Within r2SCAN+rVV10, Na2CuSbTe4 in I-42m is found to have a volume of 34.6 Å³/atom.

Rh$_{11}$VO$_{18}$ (rhodium vanadium oxide) in P3 was studied in r2SCAN+U, where its volume equals 10.5 Å³/atom.

VRuP (vanadium ruthenium phosphide) in F$\bar{4}$3m was studied in r²SCAN, where its volume equals 14.7 Å³/atom.

Within r2SCAN+U, SrMn2O3 in Immm is found to have a volume of 13.1 Å³/atom.

Within r²SCAN, MgBe2Sc2Ti2O10 in P21/c is found to have a volume of 10.1 Å³/atom.

Within r²SCAN, ErIrH$_{6}$ (erbium iridium hydride) in R$\bar{3}$m is found to have a volume of 8.1 Å³/atom.

Within r2SCAN+U, TaV$_{2}$O$_{6}$ (tantalum vanadium oxide) in P1 is found to have a volume of 11.4 Å³/atom.

TiSn2GeO6 in R3m was studied in r²SCAN, where its volume equals 12.0 Å³/atom.

Within r2SCAN+rVV10, Zn$_{6}$GaAlSb$_{4}$Te$_{5}$ in P2$_{1}$ is found to have a volume of 29.1 Å³/atom.

Within HSE06, NaLa$_{2}$Ga$_{3}$GeAs$_{4}$O$_{2}$ in P3m1 is found to have a volume of 22.2 Å³/atom.

Within r2SCAN+rVV10, Hg$_{2}$PoTe in P2/m is found to have a volume of 34.3 Å³/atom.

Within r2SCAN+D4, rhombohedral bismuth iodide is found to have a volume of 44.2 Å³/atom. In the lab, BiI3 (R-3) shows a volume of 42.23 Å³/atom (diffraction).